DFT results

DFT-PBEsol gives mercury sulfide (space group P3121) (remark: doubtful) a density of states within about 0.4 eV of the Fermi energy of 0.266 states/eV per atom.
DFT-PBEsol predicts that Mn2FePd3 (space group Cmmm) (+5.4% shear strain between [100] and [001]) has a net spin moment of 1.9 Bohr magnetons per atom.
PBE+D3(BJ) gives B4N3P (space group P-6m2) a c33 of 27.34 GPa and a c44 of 3.24 GPa.
DFT-PBEsol gives zinc selenide (space group R3m) (+1% biaxial strain in the (0001) plane) a directional harmonic mean hole mass ⟨1/mh*⟩⁻¹ of 0.231 m_e, a strain-induced change in total energy of 1.609 meV atom⁻¹ and a half-trace of the in-plane stress tensor (compression negative) of 1.272 GPa. In experiments on unstrained ZnSe (phase not stated), the hole mass is 0.6 m_e (300 K, zincblende and wurtzite not distinguished).
PBE+D3(BJ) predicts that CuBr-IV (space group P4/nmm) (+2.25% biaxial strain in the (001) plane) has a lattice parameter a of 3.881 angstrom and a longest Cu–X distance (X = first-shell neighbor) of 2.745 angstrom.
DFT (LDA) predicts that Zn5Se2Te3 (space group I-4m2) (+1.5% uniaxial strain along [001]) has a strain-induced change in total energy of 0.747 meV atom⁻¹ and a uniaxial stress (tension positive) of 0.634 GPa.
rev-vdW-DF2 predicts that Ir3In (space group Pm-3m) has a Poisson's ratio (Voigt–Reuss–Hill average) of 0.346, a polycrystalline longitudinal elastic wave velocity vl of 4.539 km s⁻¹, a shear sound speed (polycrystalline) of 2.204 km s⁻¹ and a Debye temperature from elastic constants of 294.6 K.
DFT-PBE predicts that B20 cobalt monogermanide (remark: without LO-TO splitting) has a top zone-centre optical mode of 284 cm-1.
DFT-PBEsol gives CoPt3GeSi3 (space group Pm) a density of states within about 0.2 eV of the Fermi energy of 0.282 states/eV per atom.
DFT (LDA) predicts that CdFeOS (space group R3m) (remark: doubtful: it includes the strain energy of another functional's geometry) has a formation enthalpy of -0.6 eV atom⁻¹.
DFT-PBE predicts that Hf2SnGeO8 (space group Immm) has a directional harmonic mean hole mass ⟨1/mh*⟩⁻¹ of 1.735 m_e.
DFT-PBEsol gives Ni2NCl (space group P-4m2) a density of states within about 0.2 eV of the Fermi energy of 0.547 states/eV per atom and a ⟨vF⟩ of 1.458 10⁵ m/s.
DFT-PBEsol gives Tl2TeCl6 (space group Fm-3m) a theoretical minimum direct band gap of 2.460 eV.
DFT-PBE gives zirconium silicon sulfide (space group P4/nmm) (-1.2% biaxial strain in the (001) plane) an atomic volume of 17 Å³/atom. In experiments on unstrained ZrSiS (P4/nmm), the volume is 16.86 Å³/atom (diffraction).
BLYP predicts that PtNiGe (space group P3m1) (remark: doubtful: it includes the strain energy of another functional's geometry) has a formation enthalpy of -0.1 eV atom⁻¹.
DFT-r2SCAN predicts that SrAuAs (space group P63/mmc) (-1.5% biaxial strain in the (10-10) plane) has a strain-induced change in total energy of 4.212 meV atom⁻¹ and a half-trace of the in-plane stress tensor (compression negative) of -1.861 GPa.